First-principles data

huntite-type neodymium aluminum borate
functional: r2SCAN
mean on-site force constant Φ_ii of Nd: 249 N/m
mean on-site force constant Φ_ii of Al: 307 N/m
mean on-site force constant Φ_ii of B: 637 N/m
mean on-site force constant Φ_ii of O: 374 N/m

silver thioarsenate (P-43n, no. 218), holes
functional: HSE06 + spin-orbit coupling
thermopower at room temperature for a doping level of 1e+18 cm⁻³: 646 uV/K
thermopower at room temperature for a doping level of 1e+19 cm⁻³: 449 uV/K
thermopower at room temperature for a doping level of 1e+20 cm⁻³: 256 uV/K
thermopower at room temperature for a doping level of 1e+21 cm⁻³: 94 uV/K

PdGaF6 (P-1, no. 2)
functional: r2SCAN
root mean square displacement (RMSD) of Pd along the crystallographic a axis at 298 K: 0.077 Å
rms displacement of Pd along the b axis at 298 K: 0.076 Å
rms thermal displacement of Pd atoms parallel to c at 298 K: 0.072 Å
root mean square displacement (RMSD) of Ga along the crystallographic a axis at 298 K: 0.083 Å
rms displacement of Ga along the b axis at 298 K: 0.079 Å
rms thermal displacement of Ga atoms parallel to c at 298 K: 0.078 Å

bridgmanite (magnesium metasilicate) (Pnma, no. 62)
functional: r2SCAN
energy above the convex hull: 201 meV/atom
crystal binding energy relative to isolated atoms: 5.85 eV/atom
crystal density: 4.10 g/cm3
measured: density = 4.1 g/cm³ (perovskite, 298 K, magnesium end-member)

delta-gallium selenide (P63mc, no. 186), temp. 300 K
functional: r2SCAN+rVV10
upper cut-off frequency enclosing 50% of the integrated spectral thermal conductivity κ(ω): 53 cm⁻¹
upper cut-off frequency enclosing 90% of the integrated spectral thermal conductivity κ(ω): 102 cm⁻¹

BaMg2S3 (Immm, no. 71), temp. 600 K
functional: r2SCAN
cubic-to-harmonic force ratio in percent at classical thermal displacements: 27
4ph percentage of the scattering rate of heat-carrying modes: 18
coherence contribution to lattice thermal conductivity in percent: 18

Hf3Ni4Sb4 (I-42m, no. 121)
functional: r2SCAN
remark: signs depend on the cell's orientation
d14: 0.3 pC/N
d36: 0.8 pC/N

half-Heusler MgPtSb
functional: r2SCAN
phonon energy ħω below which 50% of the resistivity ρ(77 K) arises: 9.7 meV

sodium indate (R-3m, no. 166)
functional: HSE06
high-frequency dielectric constant: 3.43
optical index n: 1.85
Δn: 0.206
electronic zero-frequency reflectivity R(0): 0.089
electronic contribution to the polarizability: 5.28 Å³ per formula unit

magnesium dimolybdate (P21, no. 4)
functional: r2SCAN
atomic volume: 16 Å³/atom
measured: MgMo2O7 (P21/c): volume = 15.68 Å³/atom (diffraction)

SnTaO3 (C2), at 600 K
functional: r2SCAN
cubic-to-harmonic force ratio in percent at classical thermal displacements: 21
4ph percentage of the scattering rate of heat-carrying modes: 21
coherence contribution to lattice thermal conductivity in percent: 22

CaAg2GeSe4 (I222), electrons
functional: HSE06 + spin-orbit coupling
largest ratio of power factor to scattering time at room temperature with a thermopower of at least 100 μV/K in magnitude: 3.7 ×10¹⁰ W/(m K² s)
largest ratio of power factor to scattering time at 600 K with a thermopower of at least 100 μV/K in magnitude: 12 ×10¹⁰ W/(m K² s)
largest ratio of power factor to scattering time at 900 K with a thermopower of at least 100 μV/K in magnitude: 33 ×10¹⁰ W/(m K² s)

SrPo (Fm-3m), at 300 K
functional: r2SCAN+rVV10
cubic-to-harmonic force ratio in percent at classical thermal displacements: 20
4ph percentage of the scattering rate of heat-carrying modes: 14
coherence contribution to lattice thermal conductivity in percent: 1

cubic Cr3B7O13Cl boracite
functional: r2SCAN+U
one-dimensional r.m.s. amplitude of vibration of chromium atoms at 298 K: 0.095 Å
one-dimensional r.m.s. amplitude of vibration of boron atoms at 298 K: 0.064 Å
one-dimensional r.m.s. amplitude of vibration of oxygen atoms at 298 K: 0.063 Å
one-dimensional r.m.s. amplitude of vibration of chlorine atoms at 298 K: 0.148 Å

MgIn2TiO6 (R3), at 300 K
functional: r2SCAN
median mean free path of heat carriers: 81 nm
thermal-conductivity-weighted median phonon group velocity: 3.5 km/s
median lifetime of the phonons responsible for heat conduction: 19 ps

KAlTe2 (I4/mcm, no. 140), temp. 300 K
functional: r2SCAN+rVV10
lattice contribution to the thermal conductivity: 2.4 W/(m K)
monoisotopic lattice thermal conductivity: 2.4 W/(m K)
lattice thermal conductivity at a grain size of 100 nm: 1.8 W/(m K)
lattice thermal diffusivity α_L: 1.9 mm²/s
volumetric heat capacity at constant volume: 1.24 MJ/(m³ K)
heat-capacity-weighted anharmonic phonon linewidth as a percentage of frequency: 1.5

Y3ScO6 (Cmc21)
functional: r2SCAN
shortest Sc–O bond length: 1.98 Å
shortest Y–O bond length: 2.23 Å

Sr2Co(PO4)2 (P21/c, no. 14)
functional: HSE06
high-frequency dielectric constant: 2.71
optical index n: 1.65
Δn: 0.026
electronic zero-frequency reflectivity R(0): 0.060
electronic contribution to the polarizability: 15.3 Å³ per formula unit

calcium metasilicate (Imma, no. 74)
functional: r2SCAN
remark: without LO-TO splitting
highest phonon wavenumber at q = 0 (without LO–TO splitting): 916 cm⁻¹

magnesium manganese silicate olivine, temp. 300 K
functional: r2SCAN+U
median mean free path of heat carriers: 21 nm
thermal-conductivity-weighted median phonon group velocity: 3.7 km/s
median lifetime of the phonons responsible for heat conduction: 5.9 ps

ordered FeSe0.5S0.5 (P4mm, no. 99)
functional: r2SCAN+rVV10
remark: may be too low, without LO-TO splitting
phonon cut-off frequency ν_max: 346 cm⁻¹

Sc2SeS2 (Immm, no. 71)
functional: r2SCAN
vibrational Helmholtz free energy at 50 K: 38 meV/atom
vibrational Helmholtz free energy at 100 K: 35 meV/atom
vibrational Helmholtz free energy at 200 K: 20 meV/atom
vibrational Helmholtz free energy at 298 K: -6 meV/atom
vibrational Helmholtz free energy at 600 K: -126 meV/atom
vibrational Helmholtz free energy at 1000 K: -343 meV/atom

Ba2Pd(PO4)2 (C2/m, no. 12)
functional: r2SCAN + spin-orbit coupling
remark: The holes are so heavy that they may hop rather than move in bands, which the calculation assumes
intrinsic thermopower at 900 K: -468 uV/K

ordered Mg0.5Zn0.5Se0.5S0.5 (R3m, no. 160)
functional: r2SCAN
maximum polar-mode LO frequency ω_LO: 387 cm⁻¹

ZnBeSe2 (Pna21, no. 33), holes
functional: r2SCAN + spin-orbit coupling
maximum PF/τ at room temperature: 5.5 ×10¹⁰ W/(m K² s)
maximum PF/τ at 600 K: 17 ×10¹⁰ W/(m K² s)
maximum PF/τ at 900 K: 32 ×10¹⁰ W/(m K² s)

copper(III) oxide (Cmmm, no. 65)
functional: r2SCAN
root mean square displacement (RMSD) of Cu along the crystallographic a axis at 298 K: 0.084 Å
rms displacement of Cu along the b axis at 298 K: 0.065 Å
rms thermal displacement of Cu atoms parallel to c at 298 K: 0.066 Å
root mean square displacement (RMSD) of O along the crystallographic a axis at 298 K: 0.093 Å
rms displacement of O along the b axis at 298 K: 0.079 Å
rms thermal displacement of O atoms parallel to c at 298 K: 0.080 Å

Cu4Ge3SiO12 (Pmm2)
functional: r2SCAN+rVV10 and HSE06
high-frequency dielectric constant: 3.37
ε_ion: 3.12
optical index n: 1.84
Δn: 0.141
electronic zero-frequency reflectivity R(0): 0.087
electronic contribution to the polarizability: 24.4 Å³ per formula unit

OsSbSe (P21/c, no. 14)
functional: r2SCAN
root mean square displacement (RMSD) of Se along the crystallographic a axis at 298 K: 0.058 Å
rms displacement of Se along the b axis at 298 K: 0.057 Å
rms thermal displacement of Se atoms parallel to c at 298 K: 0.058 Å

MnTaO4 (C2/m, no. 12), temp. 600 K
functional: r2SCAN+U
κ_L ∥ a (within one 100 nm grain): 2.0 W/(m K)
intragranular κ_lat along the b axis (grain size 100 nm): 4.0 W/(m K)
lattice contribution to the thermal conductivity along c within one grain of size 100 nm: 2.9 W/(m K)

BaCa2Ti2O7 (I4/mmm, no. 139)
functional: r2SCAN
formation energy: -3.4 eV/atom

BaCuP2O7 (P-1, no. 2)
functional: r2SCAN
dω/dP of the highest-frequency phonon: 3.8 cm-1/GPa
mode Grüneisen parameter of the highest-frequency phonon: 0.18
minimum Grüneisen coefficient of vibrational modes with wavenumbers of at least 50 cm-1: -1.0
B: 57 GPa

La2ScSbO7 (Imma)
functional: r2SCAN
high-frequency dielectric constant: 4.22
ε_ion: 15.6
optical index n: 2.05
Δn: 0.014
electronic zero-frequency reflectivity R(0): 0.119
electronic contribution to the polarizability: 18.8 Å³ per formula unit